First-principles data

YNdO3 (P3m1), at 2 GPa
functional: PET-OMat-S (machine-learned potential)
mean atomic volume: 14.5 Å3/atom

InBP2 (P-4m2)
functional: PBEsol+D3(BJ)
remark: doubtful
D(E) averaged from about 0.2 eV below to about 0.2 eV above E_F: 0.031 states/eV per atom

CdSeTeZn (Pmm2), -2.4% isotropic strain within the (100) plane
functional: GW (G0W0@PBE)
calculated energy band gap: 1.26 eV

InAlSb2 (R3m)
functional: GGA-PBE
Debye characteristic temperature from elastic data: 228.0 K

orthorhombic B₃Ni₄, +0.8% isotropic strain within the (010) plane
functional: PET-OMAD-S (machine-learned potential)
mean atomic volume: 8.2 Å3/atom
experiment: unstrained B3Ni4 (Pnma): volume = 8.36 Å³/atom (diffraction)

ReSSe, sheet
functional: SCAN
D(E) averaged from about 0.2 eV below to about 0.2 eV above E_F: 0.870 states/eV per atom

LiS₂Sc (R3̄m), -1% isotropic strain within the (0001) plane
functional: GGA-PBEsol
lowest optical phonon frequency at Γ (imaginary shown as negative): 198.3 cm⁻¹
⟨ε_∞⟩: 7.286

Co2CO (P-6m2)
functional: GGA-PBE
calculated density: 7.180 g/cm³
mean nearest-neighbour distance: 2.009 Å
lattice parameter a: 2.765 Å
cell parameter along the c axis: 5.096 Å
⟨d_NN⟩ (Co site, 6-fold coordination): 2.044 Å

C15 Rh₂Y
functional: r²SCAN
D(E) averaged from about 0.2 eV below to about 0.2 eV above E_F: 0.518 states/eV per atom

N₂NbTa (P6̄)
functional: LAK
remark: doubtful: it includes the strain energy of another functional's geometry
formation energy from the elements: -1.19 eV per atom

MgPb (Pmma)
functional: MACE-MPA-0 (machine-learned potential)
remark: doubtful
mean atomic volume: 26.2 Å3/atom

PbSe₂Zn, sheet, +3% equibiaxial in-plane strain
functional: GLLB-SC
calculated minimum direct energy gap: 1.352 eV